Simulation summary

Formula & Symmetry & Case & Functional & Remark & Result \\
\hline
tetragonal C$_{41}$Si$_{39}$ & No. 81 & neutral vacancy on the Si sublattice & r²SCAN & - & net moment change per monovacancy (ΔM$_{vac}$) 0.00 μ_B \\
tetragonal BaLa$_2$OSeSn & No. 129 & - & r2SCAN+rVV10 & - & ρ 5.86 g/cm³; decomposition energy ΔE$_d$ (compound minus competing phases) 3 meV/atom; cohesive energy 5.49 eV atom⁻¹; density of states at the Fermi level 0.16 per eV per atom \\
CuNbO3 & C2/m & - & the study of doping limits (r2SCAN, against HSE06's band edges) & - & n-type pinning energy below the CBM 0.86 eV; lowest Fermi level attainable by p-type doping, referenced to the VBM 0.83 eV \\
triclinic Bi$_6$O$_{20}$P$_4$Pb & No. 2 & - & r²SCAN & - & bulk modulus B 67 GPa \\
rhombohedral AlBe$_2$NaO$_4$ & No. 166 & - & DD-RSH-CAM & - & calculated bandgap 9.70 eV \\
monoclinic Ge$_2$O$_5$Pb & No. 14 & - & G₀W₀@r2SCAN, before the exciton & - & calculated fundamental gap from G0W0 without electron–hole interaction 5.43 eV \\
monazite NdO$_4$V & - & - & r²SCAN & 4f moments left out & magnetization M 0.00 μB/atom \\
tetragonal AsCuLi$_2$S$_4$ & No. 82 & - & r²SCAN & - & ρ 2.97 g/cm³; decomposition energy ΔE$_d$ (compound minus competing phases) 8 meV/atom; cohesive energy 3.45 eV atom⁻¹ \\
(001) monoclinic LiMgNb$_6$O$_{11}$Sc surface & No. 11 & - & r²SCAN & on (001), C next to Sc, H to O & r2SCAN energy of CH$_4$ fragments coadsorbed on neighboring sites -0.95 eV \\
tetragonal AlFO$_4$Sr$_3$ & No. 140 & - & an estimate of Ce³⁺'s light (PBEsol ΔSCF and a learned potential's force constants, scaled to measurement) & - & estimated photon energy of 5d → 4f emission from trivalent cerium 3.13 eV \\
orthorhombic BeP$_2$Si & No. 33 & - & r2SCAN+rVV10 & - & volume 16.6 A^3/atom \\
(100) cubic BiK$_3$S$_3$ surface & No. 198 & - & r2SCAN+rVV10 & - & surface formation energy 0.36 J m⁻² \\
NaMn3O7 & R-3 & - & r²SCAN & the magnetic order is undecided & magnetization M 0.73 μB/atom \\
GdCu11AlNb3O16 & P1 & - & HSE06 & - & calculated lowest direct bandgap 2.18 eV \\
orthorhombic CsCuS$_2$SeTi & No. 36 & - & r2SCAN+rVV10 & - & volume 23.6 A^3/atom \\
rhombohedral NbPb$_2$Se$_2$ & No. 160 & - & r2SCAN+rVV10 & - & volume 25.4 A^3/atom \\